Task: estimate the PBEsol result for YScInN$_3$ [Imm2].
Answer: bulk modulus 182 GPa

Task: estimate the PBE result for L12 NbRu$_3$.
Answer: bulk modulus 269 GPa

Q: What does PET-MAD-S 1.6 (machine-learned potential) give for Ga$_4$Al$_3$P$_3$As$_4$ [R3m]?
A: The bulk modulus is 71 GPa.

Task: estimate the PET-OMAD-S (machine-learned potential) result for SrCaSbI [Pmmm].
Answer: bulk modulus 32 GPa

Task: estimate the SevenNet-0+D3(BJ) (machine-learned potential) result for Sn$_2$SSe$_3$ [C2/m].
Answer: bulk modulus 37 GPa

Task: estimate the MACE-MPA-0 (machine-learned potential) result for ZrV [Cmmm].
Answer: bulk modulus 95 GPa

Q: What does PET-OMat-S+D3(BJ) (machine-learned potential) give for In$_4$PAs$_3$ [R3m]?
A: The bulk modulus is 56 GPa.

Task: estimate the PET-OMat-S (machine-learned potential) result for LaNbCoAu [Amm2].
Answer: bulk modulus 102 GPa

Q: What does SevenNet-l3i5 (machine-learned potential) give for CaZn$_5$O$_6$ [P$\bar{4}$m2]?
A: The bulk modulus is 118 GPa.

Q: What does MACE-MPA-0 (machine-learned potential) give for HfZrTi2S8 [Pm]?
A: The bulk modulus is 73 GPa.

Q: What does SevenNet-0 (machine-learned potential) give for TlInS$_2$-III [P6$_3$/mmc]?
A: The bulk modulus is 42 GPa.

Q: What does MACE-MPA-0 (machine-learned potential) give for Mn$_2$Ni$_2$N [Cmmm]?
A: The bulk modulus is 161 GPa.

Task: estimate the MACE-MPA-0 (machine-learned potential) result for Zn$_6$S$_2$Se$_3$Te [P3m1].
Answer: bulk modulus 56 GPa

Task: estimate the PET-OMAD-S (machine-learned potential) result for In$_2$GaAlS$_6$ [R3] (R3-ordered, unlike-pair fraction 88%).
Answer: bulk modulus 85 GPa

Q: What does MACE-MPA-0 (machine-learned potential) give for CrSi$_2$ [P6$_4$22]?
A: The bulk modulus is 206 GPa.
When CrSi2 (P6422) is measured, the bulk modulus is 172 GPa (single crystal).

Q: What does PET-OMat-S+D3(BJ) (machine-learned potential) give for Ga$_4$Se$_3$S [R3m]?
A: The bulk modulus is 32 GPa.

Task: estimate the LDA result for Ba$_3$ZrHf$_2$O$_9$ [P4/mmm].
Answer: bulk modulus 183 GPa

Task: estimate the PET-OMAD-S (machine-learned potential) result for MgZrOs$_2$C$_4$ [P4mm].
Answer: bulk modulus 210 GPa

Q: What does PBEsol give for Mo$_3$Pt [Pm$\bar{3}$m]?
A: The bulk modulus is 290 GPa.

Q: What does GFN1-xTB (tight binding) give for Sn3Si5 [P3m1]?
A: The bulk modulus is 66 GPa.

Q: What does EAM (force field) give for WMo$_6$ [Fmmm]?
A: The bulk modulus is 272 GPa.

Task: estimate the PBEsol result for Al$_3$Sb$_2$As [P3m1].
Answer: bulk modulus 58 GPa

Q: What does PET-MAD-S 1.6 (machine-learned potential) give for HfTi$_2$N$_3$ [P$\bar{3}$m1]?
A: The bulk modulus is 242 GPa.

Q: What does r2SCAN give for fcc Ag?
A: The bulk modulus is 105 GPa.
Experiment gives it a bulk modulus of 101 GPa.